Simulation summary

rock-salt silver(I) fluoride
functional: BLYP
TO phonon at Γ: 141 cm⁻¹
measured: zone-centre TO phonon = 5.1 THz (NaCl structure)

trigonal Cs₃Bi₂I₆Cl₃ in P-3m1
functional: r2SCAN0
lattice constant a: 8.321 Å
lattice constant c: 10.068 Å
measured: a = 8.244, c = 10.034 Å (trigonal layered <111> halide perovskite, 300 K, synchrotron powder XRD refinement)

monoclinic HgSb₄S₈ in C2/c
functional: HSE06
lattice constant a: 22.173 Å
lattice constant b: 4.130 Å
lattice constant c: 30.434 Å
cell angle β: 103.51 degrees

orthorhombic Th₂Se₅ in Pbcn
functional: B3LYP
volume: 25.8 Å³/atom
measured: volume = 24.07 Å³/atom (diffraction)

monoclinic B₄C (boron carbide) in Cm, single point on the r2SCAN geometry
functional: B3LYP
computed least direct gap: 4.73 eV
measured: B4C (R-3m): band gap = 2.09 eV (boron carbide, exact stoichiometry not stated; later revised value)

cubic zinc sulphide
functional: BLYP
TO phonon at Γ: 241 cm⁻¹
measured: zone-centre TO phonon = 271 cm⁻¹ (zincblende, 300 K)

Mg3Al2Si3O12 in Ia-3d
functional: PET-OMat, Reuss's bound at 300 K, on a structure that the potential relaxed and DFT didn't
bulk modulus: 150 GPa
measured: bulk modulus = 173 GPa (pyrope garnet, adiabatic)

BaV6O11 in P63/mmc
functional: PBE0
magnetic moment: 0.56 μB/atom

anti-CdI2-type tantalum hemicarbide
functional: revPBE
formation energy: -0.60 eV/atom
measured: formation enthalpy = -210 kJ/mol (298.15 K)

calcium metagermanate perovskite in Pnma
functional: r2SCAN+D4
isotropic shear modulus: 118 GPa
isotropic Young's modulus: 297 GPa
isotropic Poisson's ratio: 0.256
elastic constant C11: 346 GPa
elastic constant C12: 129 GPa
elastic constant C13: 116 GPa
measured: shear modulus = 109.5 GPa (ultrasonic interferometry with synchrotron X-rays)

monoclinic Cu2GeS3 in Cc
functional: MS2
computed least direct gap: 0.38 eV
measured: band gap = 1.59 eV (exciton photoluminescence)

Ni2TiSn in Fm-3m
functional: PBEsol
volume: 13.8 Å³/atom
measured: volume = 14.11 Å³/atom (diffraction)